Computed values

Q: What does hybrid DFT (HSE06) give for ordered Hf0.25Zr0.75N (C2/m, No. 12)?
A: The density of states N(E) averaged over approximately EF ± 0.2 eV is 0.249 states/eV per atom.

Task: estimate the hybrid DFT (HSE06) result for Ti7Sn4 (R-3m).
Answer: density of states N(E) averaged over approximately EF ± 0.4 eV 0.633 states/eV per atom

Task: estimate the hybrid DFT (HSE06) result for CuV2O6 (copper(II) metavanadate) (P-1, No. 2) (-0.8% biaxial strain in the (001) plane).
Answer: length of lattice vector a 3.567 Å, b-axis length 5.022 Å, length of lattice vector c 6.824 Å, ρ_calc 3.717 g cm⁻³, mean nearest-neighbor separation 1.717 Å and minimum first-shell distance around V 1.628 Å
Experimentally, CuV2O6 (P-1) has a = 3.543 Å (diffraction, on the paper's own axes).

Task: estimate the DFT-PBEsol result for W2MoGe2Si4 (Fmm2, No. 42).
Answer: volume per atom 14 Å³/atom

Q: What does DFT-PBEsol give for PbCd2Se2Te (P3m1, No. 156)?
A: The enthalpy of formation is -0.4 eV/atom.

Q: What does hybrid DFT (HSE06) give for Mg3Hg2Se5 (I-4m2) (+1.5% biaxial strain in the (001) plane, other dimensions held)?
A: The computed Eg is 1.4 eV.

Task: estimate the DFT (r2SCAN) result for Mn3Fe2Pt (P3m1, No. 156) (remark: not the ground state).
Answer: volume per atom 14 Å³/atom

Q: What does r2SCAN+SOC give for La2Y2PtCu3 (Cm, No. 8) (remark: doubtful: it includes the strain energy of another functional's geometry)?
A: The enthalpy of formation is -0.5 eV/atom.

Task: estimate the hybrid DFT (HSE06) result for RbAgC2N2 (R-3m, No. 166).
Answer: lowest photon energy hν with α ≥ 10 μm⁻¹ 5.082 eV, spectral reflectance at 589 nm 4.736 %, RI at 589 nm 1.556, imaginary part of the refractive index at 589 nm 0.000, RI at 193 nm 1.917 and imaginary part of the refractive index at 193 nm 0.199

Q: What does DFT-PBEsol give for WS3 (tungsten(VI) sulfide) (P-421m, No. 113)?
A: The volume per atom is 25 Å³/atom.

Task: estimate the WC result for ZnAl2GeO6 (P4/mmm, No. 123).
Answer: computed Eg 0.0 eV

Task: estimate the DFT (LDA) result for ordered Ga0.25Sc0.75N (Imm2, No. 44).
Answer: volume per atom 12 Å³/atom

Task: estimate the hybrid DFT (HSE06) result for MoB4 (Immm).
Answer: volume per atom 8 Å³/atom

Task: estimate the rev-vdW-DF2 result for BaMgPF (P4/nmm, No. 129).
Answer: enthalpy of formation -2.1 eV/atom

Q: What does BEEF-vdW give for Ta2Hf3CrN6 (C2/m, No. 12) (on the lattice of Ta2W3CrN6)?
A: The computed Eg is 0.0 eV.

Q: What does WC give for Pb3Hg3S2Te4 (P4mm, No. 99)?
A: The density of states N(E) averaged over approximately EF ± 0.4 eV is 0.428 states/eV per atom.